We ran PET-MAD-S 1.6 (machine-learned potential) on GaAlInP3 (P3m1) (remark: without LO-TO splitting) and found that its highest optical phonon frequency at Γ is 437 cm⁻¹.
When Zn₂MgWO₆ (I4/m, no. 87) is calculated with LDA+U (remark: without LO-TO splitting), the highest optical phonon frequency at Γ is 1002 cm⁻¹.
When GeSi₅ (P2/m, no. 10) (at 3 gigapascals) is calculated with GFN1-xTB (tight binding) (remark: without LO-TO splitting), the highest optical phonon frequency at Γ is 473 cm⁻¹.
When ZnSiN₂ (zinc silicon nitride) (P3m1, no. 156) ((0001) plane strained biaxially by +2.25%, remaining dimensions unchanged) is calculated with PBE (remark: without LO-TO splitting), the highest optical phonon frequency at Γ is 952 cm⁻¹.
When TlBiS₂ (thallium bismuth sulfide) (R3̄m, no. 166) (biaxial ε∥ = +1.5%, (0001) plane) is calculated with PET-OMat-S (machine-learned potential) (remark: without LO-TO splitting), the highest optical phonon frequency at Γ is 229 cm⁻¹.
When KMgSb (P4/nmm) (-3% biaxial strain in the (001) plane) is calculated with PBE (remark: without LO-TO splitting), the highest optical phonon frequency at Γ is 272 cm⁻¹.
We ran PBEsol on TiWTe₈ (P422, no. 89) (remark: without LO-TO splitting) and found that its highest optical phonon frequency at Γ is 242 cm⁻¹.
We ran r²SCAN on a two-dimensional structure of MoSe₂ (molybdenum diselenide) (remark: without LO-TO splitting) and found that its highest optical phonon frequency at Γ is 353 cm⁻¹.
When 3R-silver indium oxide is calculated with PET-OMAD-S (machine-learned potential) (remark: without LO-TO splitting), the highest optical phonon frequency at Γ is 594 cm⁻¹. As measured, it has a highest zone-centre phonon of 614 cm⁻¹ (3-layer polytype, powder, Raman).
We ran LDA on MoSeTe (P6̄m2, no. 187) (biaxial ε∥ = +3.6%, (0001) plane) (remark: without LO-TO splitting) and found that its highest optical phonon frequency at Γ is 319 cm⁻¹.
When La₂SSe₂ (P6̄m2, no. 187) is calculated with PBE (remark: without LO-TO splitting), the highest optical phonon frequency at Γ is 303 cm⁻¹.
We ran PBEsol on KMgBO₃ (P6₃/mmc, no. 194) (remark: without LO-TO splitting) and found that its highest optical phonon frequency at Γ is 1183 cm⁻¹.
When ordered InGa₀.₅Al₀.₅O₃ (P6̄m2, no. 187) is calculated with PBEsol+D3 (remark: without LO-TO splitting), the highest optical phonon frequency at Γ is 735 cm⁻¹.
When Re₃Si (Pm3̄n, no. 223) is calculated with MACE-MPA-0 (machine-learned potential) (remark: without LO-TO splitting), the highest optical phonon frequency at Γ is 320 cm⁻¹.
We ran PBE on ordered Hf₀.₅Zr₀.₅O₂ (Cmmm, no. 65) ([100], [010] shear strain component = +2.25%) (remark: without LO-TO splitting) and found that its highest optical phonon frequency at Γ is 763 cm⁻¹.
We ran PBEsol on ordered Cd₀.₅Zn₀.₅O (R3m, no. 160) (remark: without LO-TO splitting) and found that its highest optical phonon frequency at Γ is 540 cm⁻¹.